1. wurtzite GaN in P63mc: r²SCAN (remark: without LO-TO splitting) top zone-centre optical mode 697 1/cm [experimental value: highest zone-centre phonon 692 cm⁻¹ (300 K, inelastic x-ray scattering)]
2. ordered ZnS0.5Te0.5 in P-4m2, No. 115, -1.6% [001] uniaxial strain: HSE06 theoretical band gap 2.0 eV [experimental value: unstrained ZnS0.5Te0.5 (alloy): band gap 2.36 eV]
3. H6NaRuSc in F-43m, No. 216: r²SCAN effective mass of electrons 0.84 m_e
4. Al3NP2 in P-4m2, No. 115: TASK theoretical band gap 2.3 eV
5. GaI4In2Na in P2/m, No. 10: PET-MAD-S 1.6 (machine-learned potential) bulk modulus 16 GPa
6. ordered FrLiHgTe1.5Se0.5 in C2, No. 5: PBEsol (remark: doubtful) relative permittivity εr (electronic contribution, averaged over directions) 7.812, mean long-wavelength refractive index 2.795
7. Ti3Ni in P4/mmm, on the lattice of Zr3Ni: PBEsol product of resistivity and electron mean free path in the ab plane 12.30 10⁻¹⁶ Ω m², c-axis resistivity scaling figure of merit (ρ0λ) 12.97 10⁻¹⁶ Ω m²
8. ordered Mo0.75W0.25O3 in Pm, No. 6: HSE06 (remark: doubtful: the cell and its end members may not have kept one structure) ΔE_mix vs. Pbcm WO3 and Pbcm MoO3 2.878 meV atom⁻¹